First-principles data

| Compound | Space group | Functional | Cell volume per atom [Å³ per atom] | experiment |
|---|---|---|---|---|
| In₄GaP₄As | Cm | PET-OMat-S+D3(BJ) (machine-learned potential) | 25 | - |
| CaMnSi | P4/nmm | GGA-PBE | 20 | volume 20.82 Å³/atom (diffraction) |
| YInSc₅N₇ | Cm | GGA-PBE | 12 | - |
| Rb₂CaSnCl₅Br | Amm2 | LDA | 31 | - |